Crystal; Space group; Method; Remark; Result; experimental value
AlMnB; Cmcm; r²SCAN; -; "maximum on-site magnetic moment 2.37 μ_B; magnetization 0.00 T; magnitude of the spin polarisation of the Fermi-level density of states 0.00 %; energy advantage of parallel spin alignment over the best alternative arrangement -97 meV per magnetic atom"; -
W₂V₂BiErO₁₂; P2₁; r²SCAN+U; 4f moments left out; "maximum on-site magnetic moment 1.48 μ_B; magnetization 0.22 T; energy advantage of parallel spin alignment over the best alternative arrangement 1 meV per magnetic atom"; -
PdMnO₄; P2₁2₁2; HSE; -; "maximum on-site magnetic moment 2.54 μ_B; magnetization 0.00 T; energy advantage of parallel spin alignment over the best alternative arrangement -16 meV per magnetic atom"; -
Sc2TaMnC4; P63/mmc; r²SCAN; -; "maximum on-site magnetic moment 2.41 μ_B; magnetization 0.00 T; magnitude of the spin polarisation of the Fermi-level density of states 0.00 %; energy advantage of parallel spin alignment over the best alternative arrangement -54.2 meV per magnetic atom"; -
V₂O₅P; I4₁/amd; r²SCAN+U; -; "maximum on-site magnetic moment 1.92 μ_B; magnetization 0.65 T; magnitude of the spin polarisation of the Fermi-level density of states 100 %"; "V2O5P (C2/c): ordered moment 1.2 μB (single crystal, for V, 4 K, single-crystal neutron diffraction); VP0.5O2.5 (alloy, C2/c): saturation moment per atom 0.0775 μB (2 K, magnetisation)"
Ti₆FeSbO₁₆; C2/m; r²SCAN; -; "maximum on-site magnetic moment 3.92 μ_B; magnetization 0.00 T; energy advantage of parallel spin alignment over the best alternative arrangement -3 meV per magnetic atom"; -
IrAl₂O₆; P4₂/mnm; r²SCAN; -; "maximum on-site magnetic moment 0.34 μ_B; magnetization 0.00 T; magnitude of the spin polarisation of the Fermi-level density of states 0.00 %; energy advantage of parallel spin alignment over the best alternative arrangement -13 meV per magnetic atom"; -
Ba2CaFeMo2O9; Pc; r²SCAN; -; "maximum on-site magnetic moment 3.67 μ_B; magnetization 0.00 T; magnitude of the spin polarisation of the Fermi-level density of states 0.00 %; energy advantage of parallel spin alignment over the best alternative arrangement -61 meV per magnetic atom"; -
Ni8Pt; I4/mmm; r²SCAN; -; "maximum on-site magnetic moment 0.87 μ_B; magnetization 0.76 T; magnitude of the spin polarisation of the Fermi-level density of states 76 %; energy advantage of parallel spin alignment over the best alternative arrangement 65 meV per magnetic atom"; -
BiNiO3; P21/c; r²SCAN; -; "maximum on-site magnetic moment 1.61 μ_B; magnetization 0.00 T; energy advantage of parallel spin alignment over the best alternative arrangement -29 meV per magnetic atom"; BiNiO3 (P-1): ordered moment 1.76 μB (for Ni, 5 K, neutron powder diffraction)
TaVN3; Pnma; r²SCAN; -; "maximum on-site magnetic moment 0.52 μ_B; magnetization 0.00 T; magnitude of the spin polarisation of the Fermi-level density of states 0.00 %; energy advantage of parallel spin alignment over the best alternative arrangement -10 meV per magnetic atom"; -
NiMg₃O₄; P4/mmm; r²SCAN+U; -; "maximum on-site magnetic moment 1.66 μ_B; magnetization 0.00 T; energy advantage of parallel spin alignment over the best alternative arrangement -84 meV per magnetic atom"; -
Nb4RuGe3; I4/mcm; r²SCAN; the magnetic order is undecided; "maximum on-site magnetic moment 0.87 μ_B; magnetization 0.10 T; magnitude of the spin polarisation of the Fermi-level density of states 10 %; energy advantage of parallel spin alignment over the best alternative arrangement 2 meV per magnetic atom"; -
Bi₃MnBaLi; P4/nmm; r²SCAN+rVV10; -; "maximum on-site magnetic moment 4.30 μ_B; magnetization 0.00 T; magnitude of the spin polarisation of the Fermi-level density of states 0.00 %; energy advantage of parallel spin alignment over the best alternative arrangement -242 meV per magnetic atom"; -
Ba3LaAgMn2O9; P321; r²SCAN; -; "maximum on-site magnetic moment 2.50 μ_B; magnetization 0.00 T; energy advantage of parallel spin alignment over the best alternative arrangement -9 meV per magnetic atom"; -
Fe₉Sc₂Ho; R3̄m; r²SCAN; 4f moments left out; "maximum on-site magnetic moment 2.64 μ_B; magnetization 1.26 T; magnitude of the spin polarisation of the Fermi-level density of states 41 %; energy advantage of parallel spin alignment over the best alternative arrangement 96 meV per magnetic atom"; -